crystal & space group & theory & cell volume per atom [A^3/atom] & experiment \\
\hline
FeVO4 & Pnc2 & r2SCAN & 10 & FeVO4 (Cmcm): volume 11.86 Å³/atom (diffraction) \\
Mn2NBr & R-3m & r²SCAN+rVV10 & 15 & - \\
K2PdBr2Cl2 & C2 & r²SCAN+rVV10 & 30 & - \\
LaF3 & P63/mmc & r2SCAN & 14 & volume 13.70 Å³/atom (diffraction) \\
Pb2ZrVO6 & I4mm & r²SCAN+U & 14 & - \\
LaMn7O12 & Im-3 & r2SCAN & 10 & - \\
Sc4N2S3 & C2/m & r²SCAN+rVV10 & 17 & - \\
Cs2NaInI6 & Fm-3m & r²SCAN+rVV10 & 43 & - \\
NaIn2 & F-43m & r2SCAN & 29 & - \\
MgMnO2(OH)2 & P21/c & r²SCAN+rVV10 & 8 & - \\
CeNi2Ge2 & I4/mmm & r2SCAN & 17 & - \\
CsKV2S4 & I-4 & PBE & 29 & - \\
Fe2O3 & P-1 & r²SCAN+U & 11 & Fe2O3 (R-3c): volume 10.06 Å³/atom (diffraction) \\
RhVO4 & Cmm2 & r2SCAN & 10 & - \\
Ta3Mn2Fe2As & P4mm & r2SCAN & 14 & - \\
MgNiTc2O6 & R32 & r²SCAN+U & 11 & - \\
Zn2TeCl2 & I-4m2 & r²SCAN+D4 & 26 & - \\
CsAgC4Cl2 & P21/m & r²SCAN+rVV10 & 19 & - \\
BaTb2O4 & Pnma & r²SCAN+rVV10 & 16 & - \\
VReBr6 & P42/m & r²SCAN+U+rVV10 & 29 & - \\
Cs2NbSCl5 & I4mm & r²SCANh & 31 & - \\
CsCrF4 & C2/c & r²SCAN+U+rVV10 & 19 & CsCrF4 (P-62m): volume 17.28 Å³/atom (293 K, diffraction) \\
Y2ScH6 & I4/mmm & r2SCAN & 11 & - \\
Y3GaO6 & Cmc21 & HSE06 & 13 & - \\